Computed values

We ran LDA on As2Ba2HfO8Ru2Sc2Y2 (No. 139) and found that its bulk modulus is 167 GPa.

We ran r2SCAN+U on NbO8V3 (No. 8) and found that its bulk modulus is 166 GPa.

When the GeNiO6Y2(112) surface (No. 14) is calculated with r2SCAN+U, the ionization potential is 6.34 eV.

We ran r2SCAN+U on Hg2Ni3O8 (No. 12) (temperature: 300) and found that its lattice thermal conductivity along c at 300 K by the Boltzmann equation in r2SCAN+U is 8.80 W/(m K).

We ran r2SCAN on AgScSe2 (Fd-3m) and found that its net moment is 0.00 μB per atom.

We ran G0W0@r2SCAN on wurtzite GaSb (P63mc) and found that its complexity factor of the holes by G0W0 is 0.9, its hole mass by G0W0, in the lightest direction is 0.16 mₑ, its hole mass by G0W0, in the heaviest direction is 0.70 mₑ, its assured complexity factor of the holes by G0W0 is 0.9 and its assured density-of-states mass of the holes by G0W0 is 0.21 mₑ.

We ran r2SCAN+rVV10 on CrMoSe2S2 (Pmc21) and found that its net moment is 0.00 μB per atom.

When the AsCdSb(110) surface (No. 24) is calculated with r2SCAN, the surface energy is 0.43 J/m².

When the Fe17Ga8MnTa6(100) surface (No. 107) is calculated with r2SCAN, the surface energy is 2.15 J/m².

We ran r2SCAN on CdNi (No. 123) and found that its shear modulus is 49 GPa and its Young's modulus is 130 GPa.

When BaCuS3Sc (No. 63) is calculated with r2SCAN, the lattice thermal conductivity along a at 300 K by the Boltzmann equation in r2SCAN is 4.31 W/(m K), the lattice thermal conductivity along b at 300 K by the Boltzmann equation in r2SCAN is 2.37 W/(m K), the lattice thermal conductivity along c at 300 K by the Boltzmann equation in r2SCAN is 2.76 W/(m K), the free path beyond which half of the heat is carried at 300 K by the Boltzmann equation in r2SCAN is 16.8 nm, the mean lattice thermal conductivity with one isotope of each element at 300 K by the Boltzmann equation in r2SCAN is 3.17 W/(m K) and the share of the heat-carrying phonons' scattering that is by four-phonon collisions at 300 K by the Boltzmann equation in r2SCAN is 9.0 %.

We ran r2SCAN on V2FeB2 (P4/mbm) and found that its theoretical band gap is 0.00 eV.

When the OSnTi3(130) surface (No. 63) is calculated with r2SCAN, the surface energy is 1.16 J/m².

When NbO5Pa (No. 62) is calculated with revTPSS, the energy of formation is -3.08 eV per atom.

When GaInMoO6 (No. 150) is calculated with r2SCAN, the net moment is 0.00 μB per atom.

We ran r2SCAN with independent particles and HSE06's gap, at long wavelengths on γ-GaSe (R3m) and found that its long-wave birefringence by independent particles is 0.025 and its long-wave refractive index by independent particles is 2.71. Measurements on GaSe (phase not stated) find a size of the birefringence of 0.35 (at 1000 nm, approximate value) and a refractive index of 3 (at 514 nm, coarsely rounded value).

We ran r2SCAN on AsBO3 (No. 161) and found that its electronic permittivity is 2.99, its lowest optical vibration at Γ is 36 cm⁻¹ and its highest vibration at Γ, with the longitudinal shift is 1398 cm⁻¹.

When Ag2O3Si (No. 19) (temperature: 300) is calculated with r2SCAN, the lattice thermal conductivity along c at 300 K by the Boltzmann equation in r2SCAN is 1.37 W/(m K).

We ran r2SCAN on N2ScTi2V (No. 38) and found that its density is 4.86 g/cm³, its energy above competing phases is 165 meV/atom, its cohesive energy is 5.90 eV/atom and its states at Fermi level is 0.34 per eV per atom.

We ran r2SCANh on Bi2O9Ti3 (No. 15) (remark: without LO-TO splitting) and found that its top optical phonon is 944 cm⁻¹.

We ran r2SCAN on WRu3 (P-6m2) and found that its shear modulus is 145 GPa and its Young's modulus is 379 GPa.

We ran AMSET (on r2SCAN's bands) on KNaSb2O6 (R-3) (wavelength: 248, thickness: 2000, diameter: 50, bias: 3, gap: HSE06, bands: semilocal) and found that its mobility of electrons in the photodiode is 50.3 cm²/(V s) and its mobility of holes in the photodiode is 0.7 cm²/(V s).

We ran r2SCAN on Zr4Ti4Re (R3) and found that its volume is 19.6 Å³ per atom.

We ran HSE06 on CsGd2NaS4 (No. 166) and found that its theoretical band gap is 3.10 eV.

We ran r2SCAN on B3NTi3 (No. 63) (spin-orbit: if heavy) and found that its phonon-limited resistivity at 300 K along the best direction in r2SCAN, with any correction for spin-orbit coupling is 30.77 μΩ cm, its ratio of the highest to the lowest resistivity by direction in r2SCAN, with any correction for spin-orbit coupling is 1.51, its phonon-limited resistivity at 77 K by Ziman's formula in r2SCAN, with any correction for spin-orbit coupling is 2.47 μΩ cm, its rise of the phonon-limited resistivity with temperature at 300 K in r2SCAN, with any correction for spin-orbit coupling is 0.456 % per K, its Drude lifetime of the electrons at 300 K is 15.0 fs and its plasma energy in r2SCAN is 3.00 eV.

When Co2O4Zn (No. 160) is calculated with r2SCAN, the volume is 9.6 Å³ per atom.

When Ga2SbAs (Pmn21) (start: HSE06) is calculated with G0W0@HSE06 (with r2SCAN's spin-orbit coupling added), the least direct gap by G0W0 from HSE06 with spin-orbit coupling is 0.82 eV and the excess of the least direct gap over the band gap by G0W0 from HSE06 with spin-orbit coupling is 0.00 eV.

We ran r2SCAN+rVV10 on the (1-10) surface of Zn4In15GaO4N16 (P1) and found that its surface energy is 1.48 J/m².

When Ac2O3 (No. 63) is calculated with r2SCAN, the volume is 18.4 Å³ per atom. Experiment gives Ac2O3 (P-3m1) a volume of 18.16 Å³/atom (diffraction).

When Cs3CuGeTe4 (No. 19) is calculated with r2SCAN, the net moment is 0.00 μB per atom.

When LiMgPdSi (No. 216) is calculated with r2SCAN, the shear modulus is 45.1 GPa and the Young's modulus is 117 GPa.

We ran HSE06 on HgCd2Te2Se (Cmc21) and found that its theoretical band gap is 1.01 eV.